crystal; space group; case; functional; remark; result; measured
WTaTe4; P-6m2; neutral W interstitial, supercell size: 24 atoms; PBEsol; -; electronic density of states near the Fermi level (within about 0.4 eV) 0.527 states/eV per atom; -
In3PAsSb; P3m1; -; PBEsol; -; "cell parameter a 4.344 Å; c lattice constant 10.68 Å; density 5.446 g cm⁻³; average nearest-neighbor distance ⟨d_NN⟩ 2.620 Å; separation of the closest pair of atoms 2.539 Å"; -
Ni2FeMn; P4/mmm; -; PBEsol; doubtful: it includes the strain energy of another functional's geometry; E_f 0.0 eV atom⁻¹; -
GeC7; P-43m; neutral C on the Ge site, 64-atom host supercell, Ge-rich regime; PBE; -; formation energy -5.3 eV; -
Al2GaP3; Imm2; -; PBEsol; -; average volume per atom 20 Å³/atom; -
NbHf3N4; C2/m; -; PBE; -; electronic density of states near the Fermi level (within about 0.4 eV) 0.323 states/eV per atom; -
(010)-oriented FeCo surface; Cmmm; film thickness 6.1 Å; PBE; -; specific surface energy 2.2 J m⁻²; -
(110)-oriented InCuTe2 surface; I-42d; film thickness 6.6 Å; RPBE; doubtful: this method may have relaxed the cell to another structure than the given one; specific surface energy 0.2 J m⁻²; -
(100)-oriented In5P2As2Sb surface; I-4m2; film thickness 4.3 Å; MACE-MPA-0+D3(BJ) (machine-learned potential); -; specific surface energy 0.6 J m⁻²; -
wurtzite SiGe; P63mc; (11-20) surface, 9.9 Å film, hydrogen-capped; PBE; -; "slab thickness between the outermost non-H nuclei 7.839 Å; shortest distance between non-H atoms 2.408 Å"; -
Bi5SbTe9; -; neutral Te vacancy (site 5 of 9) in a sheet, 30-atom cell, μ_i = μ_i(pure element); PBEsol; -; formation energy 1.3 eV; -
ZnCdAl4O8; F-43m; neutral Cd-on-Al antisite, 28-atom cell; PBE+D3(BJ); -; highest spin moment of any atom 0.160 μ_B; -
(010)-oriented PdPtSi2 surface; Pmc2_1; film thickness 18.0 Å; r2SCAN; -; "average nearest-neighbor distance ⟨d_NN⟩ 2.409 Å; film thickness (nucleus to nucleus) 16.85 Å; separation of the closest pair of atoms 2.377 Å"; -
γ′-AlCu3; -; neutral Cu on the Al site, supercell size: 32 atoms; LDA; -; electronic density of states near the Fermi level (within about 0.4 eV) 0.306 states/eV per atom; -
AlAuLi2As2; R3m; -; revPBE+D3(BJ); -; electronic density of states near the Fermi level (within about 0.2 eV) 0.104 states/eV per atom; -
GaIn4As2Sb3; Cm; -; SevenNet-0+D3(BJ) (machine-learned potential); -; average volume per atom 31 Å³/atom; -
PdSe2; Pa-3; S at the Se position, 1-in-16 replacement; optB88-vdW; -; electronic density of states near the Fermi level (within about 0.4 eV) 0.579 states/eV per atom; -
SnSi5C6; P3m1; N at the C position (site 1 of 6), x_N = 16.7%; PBE; -; "cell parameter a 3.176 Å; c lattice constant 15.59 Å; average distance from the impurity site to the 4 nearest atoms 1.923 Å; change in cell volume per atom -0.633 %"; -
wurtzite AlN; P63mc; -; PBEsol; -; average volume per atom 11 Å³/atom; volume = 10.43 Å³/atom (diffraction)
(100)-oriented CaLi2GeO4 surface; I-42m; film thickness 10.3 Å; PBEsol; -; specific surface energy 1.0 J m⁻²; -
Cs3Rb2Br2I3; I4/mmm; -; PBE; -; "computed max. energy gap near E_F 3.498 eV; computed energy of the lowest unoccupied state relative to the highest occupied state 3.498 eV"; -
BaAlSi; P-6m2; (11-20) surface, 10.7 Å film; SCAN; doubtful: it includes the strain energy of another functional's geometry; specific surface energy 0.9 J m⁻²; -
TiZrSi2; Pmn2_1; neutral Si interstitial, supercell size: 32 atoms; PBE; -; maximum host-atom displacement 0.322 Å; -
Mg3PSb; Cmme; -; PET-OMAD-S (machine-learned potential); -; E_f -0.4 eV atom⁻¹; -